Crystal & Space group & Functional & Result & experiment \\
\hline
Hg$_{2}$Mn$_{4}$Sr$_{2}$BaAs$_{4}$ & No. 139 & r2SCAN meta-GGA & volume 24 Å³/atom & - \\
bismuth niobate & No. 143 & a learned potential, on a structure that the potential relaxed and DFT didn't & volume by a learned potential, on a structure that it relaxed and DFT didn't 19.43 Å³ per atom; formation energy by a learned potential, on a structure that it relaxed and DFT didn't -2.055 eV per atom; energy above rivals by a learned potential, on a structure that it relaxed and DFT didn't 186 meV per atom & BiNbO4 (P-1): volume = 13.55 Å³/atom (diffraction) \\
(116)-oriented GaGe$_{2}$As surface & No. 122 & r2SCAN+rVV10 & surface energy 0.9 J/m2 & - \\
Bi$_{2}$CdAu$_{2}$Cs$_{2}$ & No. 12 & r2SCAN meta-GGA & magnetic moment 0.0 μB/atom & - \\